[revPBE] Fe12SrO19 (P6_3/mmc, #194): computed smallest direct band-gap energy Eg,dir = 0.40 eV; vs observed: smallest direct gap 1.7 eV
[r2SCAN+D4] SiP2O7 (Pa-3) (remark: the highest polar mode's): zone-center TO phonon frequency = 1228 1/cm
[optB86b-vdW] BaNaP3O9 (P2_12_12_1, #19): formation energy from the elements = -2.53 eV/atom
[DFT-r2SCAN] AgGdGe (P-62m, #189): compressional wave velocity vp = 4.20 km/s
[DFT-r2SCAN] zinc blende GaP (F-43m, #216): average volume per atom = 20.2 Å³/atom; vs observed: volume 20.24 Å³/atom (diffraction)
[r2SCAN+rVV10] La3S4 (I-43d, #220): formation energy from the elements = -2.50 eV/atom; vs observed: formation enthalpy -401 kcal/mol (298 K)
[PBE+D3] alpha-USi2: average volume per atom = 17.4 Å³/atom; vs observed: volume 18.14 Å³/atom (diffraction)
[RPBE] AlNaGe (P4/nmm, #129): computed band gap = 0.00 eV
[PBE0] LiMnPO4 (Pnma): spin magnetic moment μS on the manganese atom = 4.25 μB; vs observed: ordered moment 4.29 μB (olivine, for Mn)
[PET-OMATPES (a learned potential that was trained on r2SCAN), at its own relaxed structure and not DFT's] Ga3Co (P4_2/mnm, #136): formation energy from the elements = -0.20 eV/atom; vs observed: formation enthalpy -118 kJ/mol (give or take 0.023, by high-temperature direct synthesis calorimetry)
[DFT-PBE] Fe4Bi2O9 (Pbam, #55): cell parameter a = 8.041 angstrom, unit-cell parameter b = 8.597 angstrom, c = 6.062 angstrom; vs observed: a = 7.975, b = 8.441, c = 6.004 Å (orthorhombic Pbam, 200 K, neutron powder diffraction, on the paper's own axes)
[r2SCAN0] Pb3B3O10N (Pnma, #62): computed smallest direct band-gap energy Eg,dir = 5.57 eV
[revPBE] Pb4B2O10S (P2_1/c, #14): average volume per atom = 16.5 Å³/atom; vs observed: volume 14.55 Å³/atom (294 K, diffraction)
[BEEF-vdW] scacchite (MnCl2) (R-3m, #166): spin magnetic moment μS on the manganese atom = 4.44 μB
[r2SCAN0] Heusler MnRu2Ge (remark: in its own antiferromagnetic order): total magnetic moment per atom = 0.00 μB per atom
[optB86b-vdW] Magnéli phase V5O9: formation energy from the elements = -2.54 eV/atom; vs observed: formation enthalpy -3380.4 kJ/mol (298 K)